First-principles data

We ran r²SCAN on tetragonal Cu2MgGeSe4 (space group I-42m, No. 121) and found that its shear modulus is 25.0 GPa, its Young's modulus is 66.3 GPa, its Poisson's ratio is 0.33, its calculated density is 4.96 g/cm³, its bulk modulus is 63.1 GPa and its A^U is 0.89.
In experiments on CaF2 (Fm-3m), the Young's modulus is 110 GPa, the Poisson's ratio is 0.28 (polycrystal, hot forged) and the density is 3.18 g/cm³ (natural). In experiments on CaF2 (fluorite, Fm-3m), the shear modulus is 42.4 GPa (298 K, isotropic average) and the bulk modulus is 81 GPa. When tetragonal CaF2 (space group P4_2/mnm, No. 136) is calculated with r²SCAN, the shear modulus is 23.0 GPa, the Young's modulus is 62.3 GPa, the Poisson's ratio is 0.35, the calculated density is 2.73 g/cm³, the bulk modulus is 69.8 GPa and the A^U is 6.3.
When tetragonal CaLaPd5P2 (space group P4/mmm, No. 123) is calculated with r²SCAN, the shear modulus is 48.4 GPa, the Young's modulus is 128 GPa, the Poisson's ratio is 0.32, the calculated density is 8.23 g/cm³, the bulk modulus is 120 GPa and the A^U is 0.25.
When PbZrO3 (Pbam) is measured, the density is 8.3 g/cm³ and the bulk modulus is 154 GPa (orthorhombic (I), Birch-Murnaghan fit with K' fixed at 4, high-pressure X-ray diffraction). When orthorhombic perovskite PbZrO3 (space group Pbam, No. 55) is calculated with r²SCAN, the shear modulus is 69.5 GPa, the Young's modulus is 176 GPa, the Poisson's ratio is 0.27, the calculated density is 8.00 g/cm³, the bulk modulus is 122 GPa and the A^U is 0.11.
When tetragonal Sr2SnGe2 (space group P4/mbm, No. 127) is calculated with r²SCAN, the shear modulus is 27.5 GPa, the Young's modulus is 68.1 GPa, the Poisson's ratio is 0.24, the calculated density is 5.25 g/cm³, the bulk modulus is 43.0 GPa and the A^U is 0.74.
When Zr3ZnS (space group Cmcm) is calculated with r²SCAN, the shear modulus is 40.4 GPa, the Young's modulus is 109 GPa, the Poisson's ratio is 0.35, the calculated density is 6.26 g/cm³, the bulk modulus is 120 GPa and the A^U is 4.0.
We ran r²SCAN+U on Ni4B2S6O25 (space group P-3) and found that its shear modulus is 49.5 GPa, its Young's modulus is 120 GPa, its Poisson's ratio is 0.21, its calculated density is 3.45 g/cm³, its bulk modulus is 68.4 GPa and its A^U is 0.16.
Measurements on PbBAsO5 (phase not stated) find a density of 6.098 g/cm³ (single crystal, X-ray density). We ran r²SCAN on trigonal PbBAsO5 (space group P3_1, No. 144) and found that its shear modulus is 42.8 GPa, its Young's modulus is 111 GPa, its Poisson's ratio is 0.30, its calculated density is 6.04 g/cm³, its bulk modulus is 89.6 GPa and its A^U is 0.19.
When cubic K4PbU3O12 (space group Im-3m, No. 229) is calculated with r²SCAN, the shear modulus is 44.2 GPa, the Young's modulus is 116 GPa, the Poisson's ratio is 0.31, the calculated density is 6.36 g/cm³, the bulk modulus is 105 GPa and the A^U is 1.9.
We ran r²SCAN on tetragonal Na2CaV4O12 (space group P4/nbm, No. 125) and found that its shear modulus is 30.0 GPa, its Young's modulus is 74.9 GPa, its Poisson's ratio is 0.25, its calculated density is 3.02 g/cm³, its bulk modulus is 48.9 GPa and its A^U is 0.08.
We ran r²SCAN on BaAg2Al3 (space group P6/mmm) and found that its shear modulus is 41.1 GPa, its Young's modulus is 103 GPa, its Poisson's ratio is 0.25, its calculated density is 5.59 g/cm³, its bulk modulus is 67.9 GPa and its A^U is 0.12.
When orthorhombic Ca2MgPt2 (space group Immm, No. 71) is calculated with r²SCAN, the shear modulus is 33.4 GPa, the Young's modulus is 87.2 GPa, the Poisson's ratio is 0.31, the calculated density is 7.47 g/cm³, the bulk modulus is 73.8 GPa and the A^U is 0.25.
When hexagonal Ti4ZnSiN2 (space group P-6m2, No. 187) is calculated with r²SCAN, the shear modulus is 106 GPa, the Young's modulus is 263 GPa, the Poisson's ratio is 0.24, the calculated density is 5.14 g/cm³, the bulk modulus is 169 GPa and the A^U is 0.04.
When CaAgBi (space group P63mc) is calculated with r²SCAN+rVV10, the shear modulus is 28.2 GPa, the Young's modulus is 71.8 GPa, the Poisson's ratio is 0.27, the calculated density is 7.57 g/cm³, the bulk modulus is 51.4 GPa and the A^U is 0.24.
When MgAuIn (space group F-43m) is calculated with r²SCAN, the shear modulus is 23.3 GPa, the Young's modulus is 63.3 GPa, the Poisson's ratio is 0.36, the calculated density is 8.31 g/cm³, the bulk modulus is 73.9 GPa and the A^U is 0.02.
We ran r²SCAN on orthorhombic W3CoB3 (space group Cmcm, No. 63) and found that its shear modulus is 223 GPa, its Young's modulus is 554 GPa, its Poisson's ratio is 0.24, its calculated density is 14.9 g/cm³, its bulk modulus is 361 GPa and its A^U is 0.11.
When cubic Mg6MnSe8 (space group Fm-3m, No. 225) is calculated with r²SCAN, the shear modulus is 38.5 GPa, the Young's modulus is 94.7 GPa, the Poisson's ratio is 0.23, the calculated density is 4.32 g/cm³, the bulk modulus is 58.2 GPa and the A^U is 0.01.
When monoclinic In4Se3S2 (space group C2/m, No. 12) is calculated with r²SCAN+rVV10, the shear modulus is 26.9 GPa, the Young's modulus is 68.7 GPa, the Poisson's ratio is 0.28, the calculated density is 5.76 g/cm³, the bulk modulus is 50.0 GPa and the A^U is 0.31.
When trigonal Ba3PdTe2O9 (space group P-3m1, No. 164) is calculated with r²SCAN, the shear modulus is 59.7 GPa, the Young's modulus is 154 GPa, the Poisson's ratio is 0.29, the calculated density is 6.86 g/cm³, the bulk modulus is 125 GPa and the A^U is 0.02.
When tetragonal NdCoGe (space group P4/nmm, No. 129) is calculated with r²SCAN, the shear modulus is 44.8 GPa, the Young's modulus is 112 GPa, the Poisson's ratio is 0.25, the calculated density is 7.58 g/cm³, the bulk modulus is 76.2 GPa and the A^U is 0.62.
When rhombohedral SrZr4Se8 (space group R-3m, No. 166) is calculated with r²SCAN+rVV10, the shear modulus is 26.4 GPa, the Young's modulus is 64.5 GPa, the Poisson's ratio is 0.22, the calculated density is 5.00 g/cm³, the bulk modulus is 34.4 GPa and the A^U is 1.6.
Measurements on GdVO4 (I41/amd) find a bulk modulus of 114.6 GPa (powder, ultrasonic measurements). Measurements on GdVO4 (zircon, I41/amd) find a density of 5.48 g/cm³ (single crystal). When GdVO4 (space group I41/a) is calculated with r²SCAN, the shear modulus is 61.3 GPa, the Young's modulus is 162 GPa, the Poisson's ratio is 0.32, the calculated density is 6.18 g/cm³, the bulk modulus is 151 GPa and the A^U is 0.39.
When triclinic C12H14N2OS (space group P-1, No. 2) is calculated with r²SCAN+rVV10, the shear modulus is 5.2 GPa, the Young's modulus is 13.8 GPa, the Poisson's ratio is 0.31, the calculated density is 1.41 g/cm³, the bulk modulus is 10.9 GPa and the A^U is 4.1.
When TaNiRhPt (space group I-4m2) is calculated with r²SCAN, the shear modulus is 114 GPa, the Young's modulus is 300 GPa, the Poisson's ratio is 0.31, the calculated density is 15.8 g/cm³, the bulk modulus is 270 GPa and the A^U is 0.67.
When cubic Sc2ZnGa (space group Fm-3m, No. 225) is calculated with r²SCAN, the shear modulus is 52.4 GPa, the Young's modulus is 130 GPa, the Poisson's ratio is 0.24, the calculated density is 5.06 g/cm³, the bulk modulus is 84.7 GPa and the A^U is 1.9.
When La3Bi2Te (space group P-3m1) is calculated with r²SCAN+rVV10, the shear modulus is 30.7 GPa, the Young's modulus is 77.7 GPa, the Poisson's ratio is 0.27, the calculated density is 7.50 g/cm³, the bulk modulus is 55.5 GPa and the A^U is 2.1.
In the lab, Ca(ClO2)2 (phase not stated) shows a density of 2.71 g/cm³ (298 K). We ran r²SCAN+rVV10 on orthorhombic Ca(ClO2)2 (space group Ccce, No. 68) and found that its shear modulus is 26.5 GPa, its Young's modulus is 64.5 GPa, its Poisson's ratio is 0.22, its calculated density is 2.96 g/cm³, its bulk modulus is 32.8 GPa and its A^U is 1.5.
When tetragonal BaAuZn2Sn (space group I4mm, No. 107) is calculated with r²SCAN, the shear modulus is 25.5 GPa, the Young's modulus is 66.9 GPa, the Poisson's ratio is 0.31, the calculated density is 8.04 g/cm³, the bulk modulus is 59.1 GPa and the A^U is 0.56.
When monoclinic CeTa3O9 (space group C2/m, No. 12) is calculated with r²SCAN+U, the shear modulus is 96.8 GPa, the Young's modulus is 250 GPa, the Poisson's ratio is 0.29, the calculated density is 8.77 g/cm³, the bulk modulus is 200 GPa and the A^U is 1.1.
We ran r²SCAN+U on tetragonal Ba2LaFe3O8 (space group P4/mmm, No. 123) and found that its shear modulus is 71.7 GPa, its Young's modulus is 184 GPa, its Poisson's ratio is 0.28, its calculated density is 6.21 g/cm³, its bulk modulus is 137 GPa and its A^U is 0.63.
Measurements on MnSe (Fm-3m) find a density of 5.55 g/cm³ (288 K). When NiAs-type MnSe is calculated with r²SCAN, the shear modulus is 33.2 GPa, the Young's modulus is 86.1 GPa, the Poisson's ratio is 0.29, the calculated density is 5.63 g/cm³, the bulk modulus is 69.8 GPa and the A^U is 0.12.
When orthorhombic YMoB4 (space group Pbam, No. 55) is calculated with r²SCAN, the shear modulus is 200 GPa, the Young's modulus is 460 GPa, the Poisson's ratio is 0.15, the calculated density is 5.96 g/cm³, the bulk modulus is 221 GPa and the A^U is 0.04.